Computed values

ZrMoN2 [P-6m2], (11-20) surface, 5.9 Å film by DFT-PBEsol => work function φ 3.76 eV
CoCl2, sheet by DFT-PBE => maximum site-projected spin moment 2.467 μ_B
ZrNiSi2 [Pmn21], (100) surface, 3.9 Å film by DFT-PBE => mean NN distance 2.429 Å, z$_{max}$ − z$_{min}$ of the slab's atomic positions 2.315 Å, shortest interatomic distance d$_{min}$ 2.304 Å
tetragonal Li$_4$NF [I4$_1$/a, no. 88], $\mathrm{C_{N}}$ center, sublattice concentration 1/8 by DFT-PBEsol => total spin moment per cell 0.998 μ_B, maximum site-projected spin moment 0.316 μ_B
tetragonal Zr$_2$CO [P4/mmm, no. 123], $\mathrm{V_{Zr}}$[0] center (next to 4 C and 2 O), 32-atom supercell, referenced to the pure elements by DFT-PBEsol => E$_{form}$ 4.53 eV
BiSb3Se2Te4 [Pm], sheet, 2 layers by rev-vdW-DF2 (remark: doubtful) => CBM depth below vacuum 3.34 eV
wurtzite AlSb [P63mc], (10-10) surface, 15.2 Å film by HSE06@PBE => calculated E$_g$^dir 1.692 eV; vs observed: bulk AlSb (F-43m): smallest direct gap = 2.22 eV
tetragonal GeSiO$_4$ [I$\bar{4}$, no. 82], $\mathrm{B_{Si}}$ center, sublattice concentration 1/5 by DFT (LDA) => total spin moment per cell 1 μ_B, maximum site-projected spin moment 0.142 μ_B